Simulation summary

Calculations on TaPt (P4/nmm) (+3% biaxial strain in the (100) plane) with PET-OMat-S (machine-learned potential) yield a wavenumber of the lowest-lying optical phonon at the Brillouin zone centre (negative if imaginary) of 93.75 1/cm.

With HSE12, we obtain for L12 Ni₃Co a cell volume per atom of 11.1 Å^3/atom.

With rev-vdW-DF2, we obtain for RuRhCdSn (F4̄3m) a wavenumber of the lowest-lying optical phonon at the Brillouin zone centre (negative if imaginary) of 151.2 1/cm.

With PET-OMAD-S (machine-learned potential), we obtain for BaHN (I4mm) an E_f of -0.66 eV atom⁻¹. In experiments on BaHN (Fm-3m), the formation enthalpy is -53.8 kcal/mol (298 K).

With r2SCAN+rVV10, we obtain for PtNi (R3̄m) a cell volume per atom of 13.2 Å^3/atom.

With optPBE-vdW, we obtain for ZnGa₂GeN₄ (Pmm2) (on the lattice of ZnGa2SnN4) a computed band-gap energy of 0.00 eV. In the lab, unstrained ZnGa2GeN4 (alloy, P63mc) shows a band gap of 3.02 eV.

Calculations on TaAu₂ (I4/mmm) with DFT-PBEsol (remark: doubtful: the cell is unstable against strain in DFT) yield an elastic tensor component C11 of 187.6 GPa, an elastic tensor component C12 of 242.4 GPa, an elastic tensor component C13 of 199.2 GPa, an elastic tensor component C33 of 261.2 GPa and an elastic tensor component C44 of 96.27 GPa.

Calculations on Ti8Ni2AgPd (I4/mmm) with EAM (force field) yield a polycrystalline transverse sound velocity of 2.387 km s⁻¹ and an elastic-constant Debye temperature T_D of 314.7 K.

With DFT (r2SCAN), we obtain for Nb3MoW2Ru3Ni3 (P-1) a calculated density of 11.81 g/cm^3, a mean nearest-neighbor separation of 2.698 Å, a lattice parameter a of 5.408 Å, a cell length b of 5.456 Å, a cell parameter along the c axis of 6.678 Å and a mean interatomic distance between molybdenum and its 12 nearest neighbouring atoms of 2.726 Å.

With HSE06+D3, we obtain for BCl (P42/nmc) (at 1.5 GPa) a computed minimum direct energy gap of 4.213 eV.

Calculations on AgSbSe (Pnma) with SOGGA yield an E_f of -0.01 eV atom⁻¹.

With optB86b-vdW, we obtain for SrCu₂ (Fd3̄m) a cell volume per atom of 19.3 Å^3/atom.

With HLE17, we obtain for La₂FeAlO₆ (I4/m) (-1.5% biaxial strain in the (001) plane) (remark: not the ground state) a net magnetic moment μ of 0.50 μB/atom.

With DFT-PBEsol, we obtain for SrAgZnGa (R3m) (on the lattice of SrPdZnGa) a phonon-limited in-plane resistivity ρ_ab at room temperature of 20.03 micro-ohm cm, a phonon-limited resistivity along the c axis at room temperature of 78.50 micro-ohm cm, a λ_ep of 0.593 and an electron mean free path (EMFP) at room temperature of 5.632 nm.

Calculations on Sc3Bi2Se (Immm) (on the lattice of Sc3Sb2Se) with r2SCAN+SOC yield a density of states within about 0.2 eV of the Fermi energy of 0.409 states/eV per atom.

With PET-MAD-S 1.6 (machine-learned potential), we obtain for Ga₄InAl₂N₇ (R3m) (remark: without LO-TO splitting) a highest Γ-point phonon frequency of 725 1/cm.

Calculations on Na₂HgBr₂Cl₂ (Cmmm) with DFT-PBEsol yield a cell volume per atom of 26.7 Å^3/atom.

With DFT (LDA), we obtain for Ir₂InGa (P4/mmm) a cell volume per atom of 15.0 Å^3/atom.

Calculations on BaCu2B2 (I4/mmm) with DFT (r2SCAN) yield an electrical resistivity at 300 K of 16.8 micro-ohm cm.

With DFT (r2SCAN), we obtain for CsK₂OI (P4/mmm) a cell volume per atom of 33.9 Å^3/atom.

Calculations on Ge₄RuP₄ (P1) (+1.5% biaxial strain in the (001) plane) with PET-MAD-S 1.6 (machine-learned potential) (remark: without LO-TO splitting) yield a highest Γ-point phonon frequency of 374 1/cm.

With DFT (r2SCAN), we obtain for YRh₂Ga₃ (P6/mmm) an electrical resistivity at 300 K of 34.4 micro-ohm cm.

With DFT (LDA), we obtain for Ge2S3Se (Pm) a cell volume per atom of 19.3 Å^3/atom.

With PBEsol+DMFT, we obtain for In₃Cr₂NiO₆ (C2/m) (remark: not the ground state) a largest long-lived d-shell local moment in the paramagnetic state of 2.819 μB and a largest instantaneous d-shell magnetic moment of 2.995 μB.

Calculations on MgHfRuPt (F4̄3m) with BEEF-vdW yield a computed band-gap energy of 0.00 eV.

With HSEsol, we obtain for MgCd3Zn2O6 (P3m1) a computed minimum direct energy gap of 1.307 eV.

Calculations on Ba2Zn2AsSbF2 (P4mm) (-1.5% uniaxial strain along [100], other dimensions held) with GAM yield a ΔE vs. the undeformed cell of 1.676 meV per atom and a uniaxial stress (tension positive) of -1.339 GPa.

With r2SCAN+rVV10, we obtain for In₂IClBr₄ (P1) (remark: doubtful: it includes the strain energy of another functional's geometry) an E_f of -1.20 eV atom⁻¹.

With DFT-PBEsol, we obtain for InAl2Sb3 (Pmn21) an E_f of -0.09 eV atom⁻¹.

With DFT (r2SCAN), we obtain for Cu₂NiSiS₃Te (Cm) a cell volume per atom of 19.1 Å^3/atom.

Calculations on SrAuGe₃ (I4mm) with hybrid DFT (HSE06) yield a density of states within about 0.2 eV of the Fermi energy of 0.193 states/eV per atom.

Calculations on LaAu₃Cu₂ (P6/mmm) with DFT (r2SCAN) yield a cell volume per atom of 18.9 Å^3/atom.